crystal; symmetry; system; functional; remark; result; observed
Mn2Os5Si4; Pbam; -; PBE; -; cell volume per atom 14 Å3/atom; -
EuHfO2Cl2; P4mm; -; PBEsol; doubtful; "DOS within ~0.2 eV of E_F 0.597 states/eV per atom; spin polarization near the Fermi level 77.93 %"; -
Ga6AlP2As5; Cm; uniaxially strained by -0.5% along [100]; PBE; -; "E_strain 0.171 meV atom⁻¹; σ (uniaxial, tension positive) -0.417 GPa"; -
ordered Si0.375Ge0.625; Pm; -; PBEsol; -; formation energy per atom 0.0 eV atom⁻¹; -
K2AgI3; P-3m1; -; PBEsol; -; formation energy per atom -1.1 eV atom⁻¹; -
InGaNAs; Pmm2; -; PET-OMat-S (machine-learned potential); -; bulk modulus B 79 GPa; -
HgBr; I4/mmm; +1.6% uniaxial strain along [100]; MACE-MPA-0+D3(BJ) (machine-learned potential); -; cell volume per atom 32 Å3/atom; unstrained HgBr (I4/mmm): volume = 30.00 Å³/atom (diffraction)
magnesium titanate; C2/c; -; rigid-ion Morse (force field); -; bulk modulus B 72 GPa; MgTiO3 (R-3): bulk modulus = 161 GPa (single crystal, high-pressure single-crystal X-ray diffraction)
Sn4Ge3Si5; Cm; -; r2SCAN; doubtful: it includes the strain energy of another functional's geometry; formation energy per atom 0.2 eV atom⁻¹; -
In2YAlN4; P1; -; r2SCAN; -; cell volume per atom 15 Å3/atom; -
NbMoSn2S8; Pmm2; (010) biaxial strain, ε = +0.75%; LDA; doubtful: it includes the strain energy of another functional's geometry; E_strain 1.266 meV atom⁻¹; -
face-centered cubic nickel; -; -; PBE; -; magnetic moment per atom 0.7 μ_B/atom; saturation moment per atom = 0.6 μB (fcc)